Simulation summary

w-BN in P63mc, at 8 GPa by PET-OMAD-S (machine-learned potential) → B_0 404 GPa; vs experiment: BN (P63mc): bulk modulus = 375 GPa (synchrotron powder diffraction in a diamond anvil cell to 66 GPa)
Ti-Ta-W compound TiTaW2 in P4/mmm, #123 by EAM (force field) → V/N 16.7 Å3/atom
Pt-Cu compound PtCu3 in Pm-3m, #221, uniaxial ε_[001] = +2.4%, ε_⊥ = 0 by PET-OMat-S (machine-learned potential) → elastic strain energy 4.900 meV per atom, tension-positive uniaxial stress 4.936 GPa
rock-salt PbSe, pressurized to 8 GPa by DFT-PBEsol (remark: without LO-TO splitting) → highest-frequency Γ mode without LO–TO splitting 99 cm⁻¹; vs experiment: PbSe (Fm-3m) at ambient pressure: zone-centre TO phonon = 5.4 meV (far-infrared reflection)